Calculated properties

BaSi3 in I4/mmm by r2SCAN → magnetic moment 0.00 Bohr magnetons per atom
K2UZrO6 (potassium uranium zirconium oxide) in Fm-3m by LDA, of the electrons alone, at long wavelengths → refractive index 2.237, optical birefringence 0.000
Ta-Rh-Zn compound TaRhZn in Cmcm by a learned potential, which relaxed it where DFT didn't → V (MLIP-relaxed) 15.33 Å³/atom, MLFF formation energy at the MLFF-optimized geometry -0.377 eV/atom, MLIP E_hull (MLIP-relaxed structure) 84 meV/atom
claudetite II (As2O3) in P2_1/c by r2SCAN with independent particles and G0W0's gap, at 230 nm → birefringence Δn at 230 nm for a photon energy below the direct gap 0.105, index of refraction at λ = 230 nm (if hν is below the direct bandgap) 2.14
Cs2SCl6 in Fm-3m by time-dependent LDA → position of the main maximum of −Im(1/ε) in TD-DFT 23.2 eV
CaMnZnP2 (calcium manganese zinc phosphide) in P2/m by r2SCAN → E_form -0.92 eV/atom
Y3PdC in Cmcm, compare: mixture by PBEsol → electronic band gap from the PBE functional revised for solids (PBEsol) 0.00 eV
AgBeAlO3 (silver beryllium aluminum oxide) in R3m, wavelength: 1064 by crystal optics for second-harmonic generation (r2SCAN's bands, shifted to HSE06's gap) → walk-off angle along the optimal phase-matching direction at 1064 nm 4.4 deg, birefringence at 1064 nm 0.133, short-wavelength phase-matching limit of the SHG output 399 nm
Sr2AuO3 (strontium gold oxide) in C2/m by r2SCAN → calculated direct gap Eg^dir 1.63 eV
RbSiH3 in R3m by r2SCAN → mass per unit volume 1.87 g/cc, energy relative to the most stable decomposition products 64 meV/atom, E_coh per atom 2.65 eV/atom
Th-Au-Pb compound ThAu2Pb in Fm-3m by anisotropic Eliashberg theory in PBEsol → superconducting transition temperature from anisotropic Eliashberg theory 0.1 K
Li2HfSe3 in C2/m by r2SCAN, of the electrons alone → refractive index 2.662, optical birefringence 0.331
NaH3F4 in R32 by r2SCAN → highest piezoelectric coupling k² for thickness-longitudinal vibration 1.8 %, d33,max 11.6 pC/N, piezoelectric coefficient e33 along the direction of its maximum 0.15 C/m2, piezoelectric voltage coefficient g33 along the direction of its maximum 280.0 mV m/N, dh 0.0 pC/N, maximum shear piezoelectric coefficient 23.8 pC/N
CdF2·2H2O in C2/m by HSE06 → calculated direct gap Eg^dir 6.07 eV
Cs2SiP2 in Ibam by r2SCAN+rVV10 → lowest zone-center optical phonon frequency 43 cm-1, max. Gamma-point phonon frequency (incl. LO/TO splitting) 481 cm-1
Hf3Cl10 (hafnium chloride) in Cm by r2SCAN+rVV10 → largest local moment 0.42 Bohr magnetons, magnetisation μ0M 0.00 T
Li2PbTeO6 in R3 by r2SCAN → magnetic moment 0.00 Bohr magnetons per atom
3R-CuAlO2 by r2SCAN → r2SCAN electronic dielectric constant 5.23; vs expt.: electronic permittivity 5.1 (single crystal, in the basal plane, fit to refractive-index dispersion from interference fringes)
Sc-Hf-Cu-Zn compound ScHfCuZn in F-43m by PBEsol → mass per unit volume 8.58 g/cc, density of states at the Fermi level 1.16 per eV per atom
SrTh(O2)3 in Pm-3 by r2SCAN → V/N 12.8 Å³/atom
BaHg2P2 in P-3m1 by r2SCAN → E_form -0.49 eV/atom
PbMg(CO3)2 in R-3, temperature: 300 by Boltzmann equation in PET-OMat, on a structure that the potential relaxed and DFT didn't → average phonon thermal conductivity at room temperature from Boltzmann transport with an ML potential 1.94 W m⁻¹ K⁻¹, MLIP-BTE lattice thermal conductivity κL in the best-conducting direction at room temperature 1.94 W m⁻¹ K⁻¹, phonon thermal conductivity κph in the direction where it is lowest, from the Boltzmann equation with an ML potential at room temperature 1.93 W m⁻¹ K⁻¹, ratio of maximum to minimum directional lattice thermal conductivity at room temperature from the Boltzmann transport equation with a machine learning interatomic potential 1.01, κL,avg (300 K, isotopically pure, BTE, MLIP) 1.94 W m⁻¹ K⁻¹, mean ratio of phonon linewidth to phonon frequency at room temperature from the Boltzmann equation with MLIP force constants 4.3 %
Ag3PS4 in Pmn21 by HSE06 → V/N 22.0 Å³/atom; vs expt.: volume 21.32 Å³/atom (diffraction)
NaMnF3 (sodium manganese fluoride) in R3c by r2SCAN+U → V/N 13.0 Å³/atom; vs expt.: NaMnF3 (Pnma): volume 12.76 Å³/atom (diffraction)